First-principles data

Formula	Space group	System	Functional	Remark	Top optical phonon [cm⁻¹]	measured
Cu3Au-type Mn₃Pt	-	-1.2% [110] uniaxial strain	PET-OMat-S (machine-learned potential)	doubtful: the cells may differ in a second way, such as a distortion that only some of them made, so their differences needn't come from the stated change; without LO-TO splitting	237	-
Hf3Pt2SSe9	P3m1	-0.5% uniaxial strain along [1-100]	r2SCAN+rVV10	without LO-TO splitting	307	-
Hf2ZrIr6Pt3	C2/m	-	r²SCAN	without LO-TO splitting	214	-
laitakarite (Bi₄Se₃)	-	-3% [11̄00] uniaxial strain	MACE-MPA-0+D3(BJ) (machine-learned potential)	without LO-TO splitting	161	-
L12 TiNi3	Pm-3m	-	AM05	without LO-TO splitting	283	-
WCu5	R32	-	EAM (force field)	without LO-TO splitting	255	-
Ti3SiC	Pm-3m	on the lattice of Ti3GaC	r²SCAN	without LO-TO splitting	678	-
2H delafossite silver aluminum oxide	-	+1.5% biaxial strain in (112̄0), no Poisson relaxation	r²SCAN	without LO-TO splitting	781	unstrained AgAlO2 (3-layer polytype, R-3m): highest zone-centre phonon = 711 cm⁻¹ (powder, Raman)
HfPt₂Ni	P4/mmm, tetragonal	-	HSE06	without LO-TO splitting	191	-
GeV₂C₂Sn	P3m1, trigonal	-	PET-OMat-S (machine-learned potential)	without LO-TO splitting	592	-
PbSbNO₂	Ima2, orthorhombic	-	LDA	without LO-TO splitting	780	-
Bi2Pd	Fm-3m	-	PET-OMAD-S (machine-learned potential)	without LO-TO splitting	109	-
Sn3SiGe4	Pmm2	at 3 GPa	PBEsol	without LO-TO splitting	360	-
Mg3Te2S	Cc	at 1.5 GPa	PBEsol	without LO-TO splitting	340	-
scandium(III) telluride	P2₁/m, monoclinic	-	r²SCAN	without LO-TO splitting	267	-
CaSn2	P-3m1	+3% uniaxial strain along [11-20]	PET-OMat-S (machine-learned potential)	without LO-TO splitting	149	-
SrCuNiP2	I-4m2	-	PET-OMat-S (machine-learned potential)	without LO-TO splitting	300	-
Ba₄PoTe₃	Pm3̄m, cubic	+2.4% (001) biaxial strain	r2SCAN+D4	without LO-TO splitting	103	-
BaLaPd₂P₂	P3̄m1, trigonal	-	PBEsol	without LO-TO splitting	291	-
MoNiAl₂	Fm3̄m, cubic	+2% (001) biaxial strain	r²SCAN	without LO-TO splitting	328	-
CdZn₄O₅	I4/mmm, tetragonal	-	MACE-MPA-0 (machine-learned potential)	without LO-TO splitting	493	-
RuAl₇	P2/m, monoclinic	-	MACE-MPA-0 (machine-learned potential)	without LO-TO splitting	328	-
Ba₃Fe₂PbO₉	P3̄m1, trigonal	-	r²SCAN	not the ground state; without LO-TO splitting	631	-
SnSe₂O₆	P2₁/c, monoclinic	-	r²SCAN	without LO-TO splitting	888	-